Computed values

r2SCAN+U gives Nd₂CoPtO₆ (space group P2₁/c) a rms displacement along one axis at 298 K (Nd) of 0.071 Å, a rms displacement along one axis at 298 K (Co) of 0.070 Å, a rms displacement along one axis at 298 K (Pt) of 0.056 Å and a rms displacement along one axis at 298 K (O) of 0.082 Å.

Experiment gives SnO2 (P42/mnm) an electronic permittivity of 4.05 (average over crystal directions), a refractive index of 1.9968 (cassiterite, at 589 nm) and a size of the birefringence of 0.097 (cassiterite (rutile), at 589 nm). HSE06 gives cassiterite (tin dioxide) an electronic permittivity of 3.91, a refractive index of 1.98, a birefringence of 0.093, a reflectance below the gap of 0.108 and an electronic polarisability of 4.26 Å³ per formula unit.

r2SCAN+rVV10 predicts that Ba₄OI₆ (space group P6₃mc) (at 300 K) has a median free path (heat carriers) of 19 nm, a median speed (heat carriers) of 1.3 km/s and a median lifetime (heat carriers) of 12 ps.

r2SCAN and r2SCAN+rVV10 predicts that Zn(NH₃)CO₃ (space group Pna2₁) (remark: signs depend on the cell's orientation) has an ions' part of the Pockels coefficient (r42) of -1.61 pm/V, an ions' part of the Pockels coefficient (r33) of -1.62 pm/V, an ions' part of the Pockels coefficient (r23) of -0.54 pm/V, an ions' part of the Pockels coefficient (r13) of 0.13 pm/V and an ions' part of the Pockels coefficient (r51) of -0.40 pm/V.

r2SCAN+rVV10 gives HfTe₅ (hafnium pentatelluride) (space group Cmcm) (at 300 K) a median speed (heat carriers along the best direction) of 1.3 km/s and a median lifetime (heat carriers along the best direction) of 9.6 ps.

r2SCAN gives Ag₂AlSbS₄ (space group P1) a powder d of 35.4 pm/V, a largest d with pump and harmonic polarised alike of 68.6 pm/V and a Miller ratio of 0.132 pm/V.

r2SCAN+rVV10 predicts that CoV2S6 (space group C2/m) (at 300 K) has a median speed (heat carriers along the worst direction) of 1.4 km/s and a median lifetime (heat carriers along the worst direction) of 53 ps.

r2SCAN predicts that MgInF₅ (space group C2/c) has a highest phonon frequency of 680 cm-1, a highest longitudinal phonon frequency at gamma of 680 cm-1, a mean phonon frequency of 286 cm-1, a Debye temperature of the mean phonon frequency of 549 K, a widest phonon gap of 0 cm-1 and a zero point energy of 53.2 meV/atom.

r2SCAN + spin-orbit coupling gives p-type transport in Ca₃Al₃SbSi₂O₁₄ (space group P321) (remark: The holes are so heavy that they may hop rather than move in bands, which the calculation assumes) a Seebeck coefficient at 900 K (doping 1e+18 per cm³) of 862 μV/K, a Seebeck coefficient at 900 K (doping 1e+19 per cm³) of 664 μV/K, a Seebeck coefficient at 900 K (doping 1e+20 per cm³) of 465 μV/K and a Seebeck coefficient at 900 K (doping 1e+21 per cm³) of 268 μV/K.

r2SCAN + spin-orbit coupling predicts that alpha-ZrI2 (space group P21/m) (remark: The undoped crystal's own electrons and holes change the coefficient by 10 μV/K or more up to 10¹⁸ per cm³ at 300 K, up to 10²⁰ at 600 K and up to 10²⁰ at 900 K, and the second set's often at heavier doping and lower temperature too. Those values, of which some even have their sign reversed, hang on the gap, and on giving electrons and holes the same relaxation time. r2SCAN usually makes a gap too narrow. HSE06 gives these bands a gap of 0.64 eV) has a undoped Seebeck coefficient (third, 300 K) of 616 μV/K, a undoped Seebeck coefficient (third, 600 K) of 367 μV/K and a undoped Seebeck coefficient (third, 900 K) of 284 μV/K.

r2SCAN gives half-Heusler HfCoAs (at 300 K) a median free path (heat carriers) of 96 nm, a median speed (heat carriers) of 2.7 km/s and a median lifetime (heat carriers) of 33 ps.

r2SCAN predicts that Ba₃Al₄O₉ (space group P1̄) has an electronic permittivity of 2.96, an ionic permittivity of 6.24, a refractive index of 1.72, a birefringence of 0.018, a reflectance below the gap of 0.070 and an electronic polarisability of 24.0 Å³ per formula unit.

HSE06 + spin-orbit coupling gives electron transport in metacinnabar (mercury sulfide) a Seebeck coefficient at 600 K (doping 1e+18 per cm³) of -206 μV/K and a Seebeck coefficient at 600 K (doping 1e+19 per cm³) of -88 μV/K.

r2SCAN + spin-orbit coupling predicts that electron transport in SiO₂ (silica) (space group R3̄) has a Seebeck coefficient at 600 K (doping 1e+18 per cm³) of -521 μV/K, a Seebeck coefficient at 600 K (doping 1e+19 per cm³) of -325 μV/K and a Seebeck coefficient at 600 K (doping 1e+20 per cm³) of -144 μV/K.

HSE06 + spin-orbit coupling gives electrons in Cu2Al2Se3S (space group C2) a highest power factor over relaxation time (with a coefficient of at least 100 microvolt per K, 300 K) of 1.7 ×10¹⁰ W/(m K² s) and a highest power factor over relaxation time (with a coefficient of at least 100 microvolt per K, 600 K) of 4.9 ×10¹⁰ W/(m K² s).

r2SCAN + spin-orbit coupling gives electron transport in KLuS₂ (potassium lutetium sulfide) (space group R3̄m) a Seebeck coefficient at 300 K (doping 1e+18 per cm³) of -535 μV/K, a Seebeck coefficient at 300 K (doping 1e+19 per cm³) of -338 μV/K, a Seebeck coefficient at 300 K (doping 1e+20 per cm³) of -156 μV/K and a Seebeck coefficient at 300 K (doping 1e+21 per cm³) of -43 μV/K.